Simulation summary

Task: estimate the DFT (r2SCAN) result for Pb$_3$HfZr$_2$O$_9$ (Cmmm, orthorhombic).
Answer: V/N 14.3 Å3/atom

Q: What does RPBE give for HfNiSi (F-43m) (+2.25% uniaxial strain along [001], other dimensions held)?
A: The energy difference ΔE with respect to the unstrained lattice is 6.260 meV/atom and the uniaxial stress σ (positive in tension) is 5.274 GPa.

Q: What does PBE+D3(BJ) give for Ga2TeSe (P-3m1) (-1% biaxial strain in the (0001) plane)?
A: The ε$_⊥$ (normal to the (0001) plane) is 0.555 %.

Q: What does DFT (PBE) give for B2 CoFe (Pm$\bar{3}$m, cubic) (under 7.5 GPa pressure)?
A: The V/N is 11.1 Å3/atom.
As measured, CoFe (Pm-3m) at ambient pressure has a volume of 11.66 Å³/atom (diffraction).

Q: What does PET-MAD-S 1.6 (machine-learned potential) give for Co$_3$NiSi$_8$ (Cmmm, orthorhombic) (biaxially strained by -1.6% in the (001) plane)?
A: The energy difference ΔE with respect to the unstrained lattice is 6.537 meV/atom and the mean in-plane normal stress in the tension-positive convention is -5.461 GPa.

Q: What does DFT (r2SCAN) give for Cr2O3 (R-3c) (+2% biaxial strain in the (10-10) plane, other dimensions held)?
A: The largest single-site spin moment (m$_{max}$) is 2.824 Bohr magnetons, the energy difference ΔE with respect to the unstrained lattice is 12.22 meV/atom and the mean in-plane normal stress in the tension-positive convention is 10.16 GPa.
In experiments on unstrained Cr2O3 (corundum, R-3c), the ordered moment is 2.8 μB (for Cr, neutron diffraction).

Task: estimate the r2SCAN+D3(BJ) result for In$_8$Te$_3$Se$_3$S$_2$ (Pm, monoclinic) (biaxially strained by +1% in the (001) plane).
Answer: energy difference ΔE with respect to the unstrained lattice 1.444 meV/atom and mean in-plane normal stress in the tension-positive convention 0.754 GPa

Q: What does DFT (PBE) give for Au$_2$In (P6$_3$/mmc, hexagonal)?
A: The V/N is 19.7 Å3/atom.

Q: What does PBE0@PBE give for Ge3Si13 (Cm)?
A: The calculated minimum direct band gap is 1.787 eV.

Q: What does DFT (PBEsol) give for Fe$_2$Co$_3$Ni$_3$ (P4mm, tetragonal) (biaxially strained by +1.5% in the (001) plane)?
A: The density of states within about 0.2 eV of the Fermi energy is 0.785 states/eV per atom, the spin polarisation near the Fermi level is -52.89 %, the largest single-site spin moment (m$_{max}$) is 2.703 Bohr magnetons, the energy difference ΔE with respect to the unstrained lattice is 3.739 meV/atom and the mean in-plane normal stress in the tension-positive convention is 3.847 GPa.

Task: estimate the rev-vdW-DF2 result for SnSeTe (P3m1, trigonal).
Answer: heat of formation -0.18 eV/atom

Q: What does DFT (r2SCAN) give for LiBaF$_3$ (Pm$\bar{3}$m, cubic)?
A: The frequency of the lowest Γ-point optical mode (negative values denote imaginary frequencies) is 138.6 cm^-1, the average electronic part of the relative permittivity is 2.503, the directionally averaged long-wavelength refractive index is 1.582 and the double refraction (n$_e$ − n$_o$) is 0.000.
In experiments on it, the refractive index is 1.64 (at 193 nm).

Q: What does DFT (PBEsol) give for rhombohedral LaGaO$_3$ (under biaxial strain of +1.5% in the (0001) plane, other dimensions fixed) (remark: without LO-TO splitting)?
A: The ω$_{max}$(Γ) is 657 cm^-1.

Q: What does DFT (PBE) give for Si5C3 (P-43m) (-3% biaxial strain in the (001) plane)?
A: The crystal density is 2.991 g/cm3, the mean distance to the closest neighbouring atom is 1.972 angstrom, the minimum distance from C to its nearest neighbors is 1.942 angstrom, the longest C bond length in the first coordination shell is 1.956 angstrom and the ε$_⊥$ (normal to the (001) plane) is 2.147 %.

Task: estimate the DFT (PBE) result for Y$_6$ScInN$_8$ (C2/m, monoclinic).
Answer: lattice parameter along the a axis 22.29 angstrom, b-axis lattice constant 3.426 angstrom, cell length c 5.946 angstrom, crystal density 5.915 g/cm3, mean distance to the closest neighbouring atom 2.392 angstrom and lattice angle β of the conventional cell 95.39 °

Q: What does GW (G0W0@PBE) give for β-cristobalite SiO$_2$ (I$\bar{4}$2d, tetragonal)?
A: The calculated band gap E$_g$ is 8.85 eV.
As measured, SiO2 (amorphous, fused silica) has a band gap of 9.0 eV (298 K).

Task: estimate the DFT-LDA result for Cd$_2$BiAsS$_6$ (P$\bar{3}$1c, trigonal) (remark: doubtful: the gap is so narrow that the bands may be inverted).
Answer: directional harmonic mean hole mass ⟨1/m$_h$*⟩⁻¹ 0.757 mₑ

Q: What does rev-vdW-DF2 give for ScBN$_2$ (P$\bar{6}$2m, hexagonal) (with the lattice vectors of AlBN$_2$)?
A: The mean distance to the closest neighbouring atom is 1.526 angstrom and the Sc-site bond length averaged over the 3 nearest neighbours is 1.888 angstrom.

Task: estimate the DFT (PBE) result for WReSe$_4$ (P$\bar{6}$m2, hexagonal).
Answer: magnetization M 0.02 μ_B/atom

Q: What does vdW-DF2 give for TiO2 (P6222)?
A: The calculated minimum direct band gap is 3.477 eV.
Measurements on TiO2 (anatase, I41/amd) find a smallest direct gap of 3.5 eV.

Q: What does DFT (r2SCAN) give for BiTaS$_4$ (P$\bar{6}$m2, hexagonal) (remark: doubtful: it includes the strain energy of another functional's geometry)?
A: The heat of formation is -0.45 eV/atom.

Task: estimate the PET-MAD-S 1.6 (machine-learned potential) result for GaAlP2 (P3m1).
Answer: incompressibility 81 GPa

Q: What does rigid-ion Morse (force field) give for tetragonal perovskite BaTiO$_3$ (biaxially strained by +0.8% in the (100) plane) (remark: doubtful; without LO-TO splitting)?
A: The ω$_{max}$(Γ) is 643 cm^-1.
Measurements on unstrained BaTiO3 (P4mm) find a highest zone-centre phonon of 515 cm⁻¹ (single crystal, Raman).

Q: What does DFT (PBEsol) give for Pt2Ge (P63/mmc) (at 4.5 GPa)?
A: The ΔV/V is -2.334 %.

Q: What does optB88-vdW give for PbHfO$_2$S (P4/mmm, tetragonal) (remark: doubtful)?
A: The directional harmonic mean hole mass ⟨1/m$_h$*⟩⁻¹ is 0.309 mₑ.

Task: estimate the DFT (PBEsol) result for ordered Ge$_{0.875}$Si$_{0.125}$ (P3m1, trigonal).
Answer: lattice parameter along the a axis 3.987 angstrom, cell length c 13.09 angstrom, crystal density 4.941 g/cm3 and mean distance to the closest neighbouring atom 2.441 angstrom

Q: What does DFT (PBEsol) give for Co$_2$NCl (P3m1, trigonal)?
A: The V/N is 12.4 Å3/atom.

Q: What does PBE+D3(BJ) give for TaMoS$_2$Se$_2$ (P$\bar{6}$m2, hexagonal) (biaxially strained by +1.5% in the (0001) plane)?
A: The V/N is 19.7 Å3/atom.

Task: estimate the DFT (PBE) result for TaTiCo$_6$Al$_4$ (Pmm2, orthorhombic) (biaxially strained by -0.5% in the (001) plane).
Answer: V/N 12.4 Å3/atom

Task: estimate the PET-OMat-S (machine-learned potential) result for KTaO$_3$ (Pm$\bar{3}$m, cubic) (under uniaxial strain of -4.5% in the [111] direction).
Answer: V/N 12.8 Å3/atom
As measured, unstrained KTaO3 (Pm-3m) has a volume of 12.69 Å³/atom (298 K, diffraction).

Q: What does DFT (PBE) give for V$_3$Mn$_2$Ga$_6$ (Pmmn, orthorhombic)?
A: The magnetization M is 0.32 μ_B/atom.

Task: estimate the PET-OMAD-S (machine-learned potential) result for ordered Ti$_{0.5}$Zr$_{0.5}$N (P4/mmm, tetragonal).
Answer: heat of formation -1.89 eV/atom